Calculated properties

HSE predicts that 211 MAX phase AlCTa₂ (+1.2% biaxial strain in the (10-10) plane) has a mean atomic volume of 14.4 A^3/atom. rVV10 predicts that Sb₂Se₂Te (R3m) has a frequency of the lowest Γ-point optical mode (negative values denote imaginary frequencies) of 44.24 cm-1. HSE06+D3 gives AgCNO (Cmcm) (-1% biaxial strain in the (100) plane) (remark: doubtful: it relaxed to a cell whose proportions differ from the given one's by over 8%) a calculated direct band gap of 3.818 eV, an energy relative to the unstrained structure of 0.199 meV per atom and an average in-plane stress (tensile positive) of -0.281 GPa. HSE predicts that Mo₂Si₃Ti (Amm2) has a calculated band gap Eg of 0.00 eV. r²SCAN predicts that Co₆FeLa₃Ru₂ (C2/m) has a volumetric mass density of 7.551 g cm⁻³, an average distance from each atom to its closest neighbor of 2.525 Å, a unit-cell parameter a of 7.201 Å, a unit-cell edge length b of 12.46 Å, a lattice parameter c of 5.580 Å and an interaxial angle β in the conventional cell of 115.4 deg. SCAN+rVV10 gives AlB2-type B₂Zr (-2.4% uniaxial strain along [1-100]) a mean atomic volume of 10.0 A^3/atom. Measurements on unstrained B2Zr (P6/mmm) find a volume of 10.18 Å³/atom (diffraction). r²SCAN gives Ge₂MnNiY (F222) a calculated band gap Eg of 0.00 eV. r²SCAN gives Ag₄Al₅Cu (P-6m2) a N(E) within ~0.2 eV of EF of 0.213 states/eV per atom. r²SCAN predicts that SbAsN6 (R3) (+0.5% uniaxial strain along [11-20]) (remark: doubtful) has a low-frequency dielectric constant of 13.2. GGA-PBEsol predicts that AsLa₂Se (P4/mmm) has a frequency of the lowest Γ-point optical mode (negative values denote imaginary frequencies) of 75.77 cm-1, a ρab (phonon-limited, 300 K) of 19.69 micro-ohm cm, a phonon-limited resistivity along the c axis at 300 K of 19.09 micro-ohm cm, an electron-phonon coupling parameter of 0.236 and a 300 K electron mean free path of 10.54 nm. OFR2 predicts that NPdZr₂ (R3m) (on the lattice of Ti2PdN) has a N(E) within ~0.2 eV of EF of 0.423 states/eV per atom and a mean magnitude of the group velocity on the Fermi surface of 4.123 10⁵ m/s. RS-DDH predicts that Cs2AgI (P4/mmm) has a calculated band gap Eg of 1.60 eV. GGA-PBEsol predicts that AgNi₅ (P4/mmm) (on the lattice of Ni5Cu) has a frequency of the lowest Γ-point optical mode (negative values denote imaginary frequencies) of 102.9 cm-1. GGA-PBEsol predicts that AsCuFSr (P4/nmm) has a ΔEf of -1.78 eV/atom. WC gives InLi₅O₄ (C2/m) a mean atomic volume of 11.0 A^3/atom. HSE gives KS₂Y (P-3m1) a mean atomic volume of 26.2 A^3/atom. In the lab, KS2Y (R-3m) shows a volume of 25.54 Å³/atom (293 K, diffraction).